First-principles data

antiperovskite Sr3SnO (Pm-3m) | DFT-r2SCAN | average volume per atom 27.4 Å³/atom
NiAuSn4 (P4/mmm), (101) surface, 7.4 Å film | DFT-HSE06 | workfunction 4.22 eV
lithium hydroxide (LiOH) (P4/nmm), neutral missing H atom, cell size N_atoms = 24 | N12 (remark: doubtful) | computed largest energy gap near the Fermi level 3.300 eV
MnCr2S4 (P-1), neutral S vacancy (4-fold site), 28-atom cell, from the pure elements | DFT-r2SCAN (remark: doubtful: it includes the strain energy of another functional's geometry) | E_form 2.81 eV
NaNiO2 (Pmmn), (100) surface, 4.2 Å film | r²SCAN+rVV10 | magnetic moment per atom 0.58 μ_B/atom
CsCuCdSeS (C2/m) | PET-OMAD-S (machine-learned potential) | formation energy -0.68 eV per atom
Co3NiAg2Al6 (I4mm) | DFT-PBEsol | formation energy referenced to the P4/mmm phases of Co2AgAl3 and Ni2AgAl3 6.417 meV atom⁻¹ | VRH Poisson's ratio 0.312 | polycrystalline P-wave velocity 5.952 km/s | transverse sound velocity vt of the polycrystalline aggregate 3.111 km/s | Debye temperature from elastic constants 441.9 K
Hf2ZrSe6, neutral missing Se atom (next to 2 Hf and 1 Zr) in a sheet, cell size N_atoms = 27 | DFT-HSE06 | EA 4.59 eV
MnPdO4 (P-1), W dopant on a Mn site, 1-in-6 replacement | DFT-r2SCAN (remark: doubtful: the moment doesn't fit the electron count, so bands are partly filled on this k-mesh) | total spin moment per cell 3.954 μ_B | highest spin moment of any atom 2.650 μ_B
YCo2Ge2 (I4/mmm), (100) facet, 7.8 Å thick film | DFT-r2SCAN | workfunction 4.42 eV
MgYSn2 (P4/mmm), neutral Sn-on-Y antisite, 32-atom cell | DFT-r2SCAN | electronic DOS in a window of about ±0.4 eV centered on the Fermi energy 0.438 states/eV per atom
SiSn (Fmmm), neutral missing Si atom, 32-atom host supercell, Sn-rich regime | DFT-PBEsol | E_form 1.11 eV
stannite copper cadmium tin selenide, Sc dopant on a Cu site, 1-in-10 replacement | PBE0 (remark: doubtful) | computed largest energy gap near the Fermi level 0.725 eV [lab value: undoped Cu2CdSnSe4 (I-42m): band gap = 0.96 eV]
PdPtGe (P3m1) | v2-sregTM | electronic DOS in a window of about ±0.2 eV centered on the Fermi energy 0.291 states/eV per atom
WRh3Al2, (101) film, about 11 Å thick ({301} on the underlying tetragonal axes), with Ti for the outermost Al | DFT-PBEsol | electronic DOS in a window of about ±0.2 eV centered on the Fermi energy 0.626 states/eV per atom
In4GaAl2As7 (P1), neutral missing Al atom (site 1 of 2), pure-element reservoirs, 28-atom supercell | vdW-DF-C09 (remark: doubtful: it includes the strain energy of another functional's geometry) | E_form 3.20 eV
2H-YCuO2 (P63/mmc), Cd dopant on a Cu site, 1-in-8 replacement | AK13 | total spin moment per cell 1 μ_B | highest spin moment of any atom 0.218 μ_B
Co2Pd2Ni (R3m), (11-20) surface, 6.5 Å film | DFT-PBEsol | workfunction 4.65 eV
Pb6STe2Se3 (C2/m) | r²SCANh | computed band gap 1.13 eV
Mn4GeS8 (F-43m), (001) facet, 9.3 Å thick film | DFT-r2SCAN | surface energy 0.18 J/m^2
Na2Ba6PN (P-3m1) | DFT-PBEsol | formation energy -0.40 eV per atom
Ti4InC2P (P-6m2), (11-20) facet, 4.7 Å thick film | DFT-HSE06 (remark: doubtful: it includes the strain energy of another functional's geometry) | surface energy 2.39 J/m^2
Ca3Mg2In2, (001) film, about 10 Å thick (on the ordered crystal's own axes) | DFT-PBEsol | computed band gap 0.00 eV
RbSbTe2 (R3m) | DFT-PBEsol | unit-cell parameter a 4.442 Å | cell length c 25.55 Å